Simulation summary

| formula | space group | case | theory | result | measured |
|---|---|---|---|---|---|
| LiSbTe2 | Fd-3m | - | DFT (r2SCAN) | ε_inf 16.69; lowest zone-centre optical mode frequency 26 cm^-1; maximum phonon frequency ω_max at Γ (with NAC) 231 cm^-1; average polar-mode frequency ⟨ω⟩ 27 cm^-1 | - |
| CdI2-type MnI2 | - | - | r2SCAN+rVV10 | electron effective mass m* 2.47 m₀ | - |
| ordered Hf0.5Ti0.5Mo | Fm-3m | - | DFT (r2SCAN) | formation energy 0.0 eV atom⁻¹ | - |
| AcRu2In2B | P4/mmm | - | isotropic Eliashberg theory in r2SCAN | T_c obtained from the isotropic Eliashberg equations with the r²SCAN functional 0.0 K | - |
| RaBaSi | Pnma | - | hybrid DFT (HSE06) | volume per atom 41 Å^3/atom | - |
| defect chalcopyrite HgGa2Se4 | I-4 | - | perturbation theory for the dielectric response (r2SCAN) | optical dielectric constant entering the Fröhlich polaron model 7.61 | - |
| LiCoO2 | R3m | no spin | r2SCAN+U | formation energy -1.7 eV atom⁻¹ | LiCoO2 (R-3m): formation enthalpy -678.1 kJ/mol (powder, 298 K, high-temperature oxide melt drop solution calorimetry) |
| NaBaN | P4/nmm | - | hybrid DFT (HSE06) | calculated VBM–CBM gap 0.6 eV | - |
| BaSb8 | P4/mmm | - | r2SCAN+rVV10 | α_sol (flat surface) 18 %; LSPR quality factor −ε′/ε″ (λ = 633 nm) 1.03; spectral reflectance at 633 nm 80 %; light transmittance τ_v of a layer of thickness 10 nm under daylight illumination 22 %; polarization contrast in reflectance at 633 nm 37 points; ratio of the two largest principal plasma energies (smaller/larger) 1 | - |
| NaAuTe2 | P4/mbm | - | r2SCAN+rVV10 | volume per atom 29 Å^3/atom | - |
| ScRu2Al | Fm-3m | - | PBEsol, at 300 K with vibrations | finite-temperature volume V at 300 K (DFT-PBEsol, vibrations included) 14.65 Å^3/atom | - |
| ordered K0.5Li0.5BeF3 | P42/n | - | r2SCAN, on the structure from r2SCAN+rVV10, of the electrons alone, at long wavelengths | index of refraction computed with r²SCAN 1.305; optical birefringence from the r2SCAN functional 0.003 | - |
| Pb2Pd5Se6 | R-3m | - | DFT (r2SCAN) | volumetric mass density 8.41 g/cm3; E_hull (compound itself excluded from the hull) 96 meV/atom; E_coh 3.54 eV atom⁻¹; density of states at the Fermi level 0.50 per eV per atom | - |
| LiAcH3 | Pm-3m | - | BEEF-vdW | volume per atom 12 Å^3/atom | - |
| Ag6CdSb | Pmm2 | - | DFT (r2SCAN) | volume per atom 19 Å^3/atom | - |
| GeSb2Se4 | R-3m | - | r2SCAN+rVV10 | formation energy -0.2 eV atom⁻¹ | - |